With PBEsol, we obtain for rock-salt ScN (Fm-3m, No. 225) (+1.5% equibiaxial strain in (110)) (remark: without LO-TO splitting) a highest optical phonon frequency at Γ of 298 1/cm. Experimentally, ScN (Fm-3m) has a highest zone-centre phonon of 340.7 cm⁻¹ (film, spectroscopic ellipsometry).
Calculations on monoclinic Au1 P1 S2 (Pm, No. 6) with SevenNet-l3i5+D3(BJ) (machine-learned potential) (remark: doubtful: it relaxed to a cell whose proportions differ from the given one's by over 8%; without LO-TO splitting) yield a highest optical phonon frequency at Γ of 557 1/cm.
Calculations on monoclinic O6 S1 Sb2 (C2/c, No. 15) (under biaxial strain of -2.25% in the (010) plane, other dimensions fixed) with PBEsol (remark: without LO-TO splitting) yield a highest optical phonon frequency at Γ of 1112 1/cm.
Calculations on hexagonal intermetallic NiLuZn (P-62m, No. 189) with SevenNet-l3i5 (machine-learned potential) (remark: without LO-TO splitting) yield a highest optical phonon frequency at Γ of 202 1/cm.
Calculations on tetragonal intermetallic TaAl3 (P4/mmm, No. 123) with PET-OMAD-S (machine-learned potential) (remark: without LO-TO splitting) yield a highest optical phonon frequency at Γ of 326 1/cm.
With PET-OMat-S (machine-learned potential), we obtain for monoclinic NbP2 (niobium phosphide) (C2/m, No. 12) (under biaxial strain of +1% in the (001) plane, other dimensions fixed) (remark: without LO-TO splitting) a highest optical phonon frequency at Γ of 377 1/cm.
Calculations on triclinic Nb2TiSnS8 (niobium titanium tin sulfide) (P-1, No. 2) (uniaxial [001] strain of +3%, laterally clamped) with rVV10 (remark: without LO-TO splitting) yield a highest optical phonon frequency at Γ of 319 1/cm.
With PBEsol, we obtain for Y2PdAg (P4/mmm) (+2% biaxial strain in the (110) plane, other dimensions held) (remark: without LO-TO splitting) a highest optical phonon frequency at Γ of 162 1/cm.
With r2SCAN, we obtain for Al2BiSbO8 (Cmmm) (remark: without LO-TO splitting) a highest optical phonon frequency at Γ of 784 1/cm.
Calculations on cubic intermetallic ZnCo2Ga (Fm-3m, No. 225) with SOGGA (remark: without LO-TO splitting) yield a highest optical phonon frequency at Γ of 274 1/cm.
With CHGNet 0.3.0 (machine-learned potential), we obtain for rhombohedral Pb1 S1 Se1 Sn1 (R3m, No. 160) (uniaxial strain ε = +1.6% along [1-100]) (remark: doubtful: the cells may differ in a second way, such as a distortion that only some of them made, so their differences needn't come from the stated change; without LO-TO splitting) a highest optical phonon frequency at Γ of 152 1/cm.
Calculations on zinc-blende InSb (F-43m, No. 216) (uniaxial [110] strain of +2%, laterally clamped) with r2SCAN (remark: without LO-TO splitting) yield a highest optical phonon frequency at Γ of 171 1/cm. Experiment gives unstrained InSb (zincblende, F-43m) a highest zone-centre phonon of 179.6 cm⁻¹ (300 K, polarized micro-Raman).